Calculated properties

r²SCAN predicts that cubic SrSnO₃ in Pm3̄m, #221 has a formation energy per atom of -2.5 eV per atom.

SevenNet-l3i5 (machine-learned potential) predicts that RbCuO in I4/mmm has a cell volume per atom of 23 Å³ per atom. In experiments on RbCuO (I4/mmm), the volume is 22.04 Å³/atom (diffraction).

optB86b-vdW predicts that Sc3AlO6 in R3 (remark: doubtful) has an effective mass of electrons of 2.66 m0.

PBEsol gives HfSnS₃Se in P3m1, #156 (+1.2% [11̄00] uniaxial strain) a calculated E_gap of 0.4 eV.